DFT results

formula & symmetry & system & theory & remark & volume [Å³ per atom] & observed \\
\hline
chalcopyrite BeSiN2 & - & +1.5% biaxial strain in the (100) plane & DFT (PBEsol) & - & 8.5 & unstrained BeSiN2 (Pna21): volume = 8.36 Å³/atom (diffraction) \\
monoclinic Sr2Nb2O7 & C2/m & - & MACE-MPA-0 (machine-learned potential) & - & 18.6 & Sr2Nb2O7 (Cmc21): volume = 13.58 Å³/atom (diffraction) \\
orthorhombic Al4NP3 & Amm2 & +0.75% biaxial strain in the (001) plane & DFT (PBEsol) & - & 17.6 & - \\
Mn3Si & Fm-3m & -3.6% uniaxial strain along [001] & HSE06 hybrid DFT & doubtful & 10.8 & unstrained Mn3Si (Fm-3m): volume = 11.71 Å³/atom (diffraction) \\
orthorhombic LaZn3Si & Fmm2 & - & HSE06 hybrid DFT & - & 19.1 & - \\
scheelite SrWO4 & I41/a & - & PET-OMAD-S (machine-learned potential) & - & 14.4 & - \\
tetragonal Rb5KSOTe & P4mm & - & mBEEF & - & 46.2 & - \\
La3SbBiAs & C2/c & at 1 GPa & HSE06 hybrid DFT & - & 33.0 & - \\
monoclinic K2HgSiS3Se & Cm & - & r2SCAN meta-GGA & - & 26.6 & - \\
pirquitasite (Ag2ZnSnS4) & I-4 & at 4 GPa & PET-OMAD-S (machine-learned potential) & - & 21.1 & - \\
cubic Nb3Pd & Pm-3n & - & TPSS & - & 17.2 & - \\
monoclinic HfZr2Ir6Pt3 & C2/m & - & SevenNet-0 (machine-learned potential) & - & 16.0 & - \\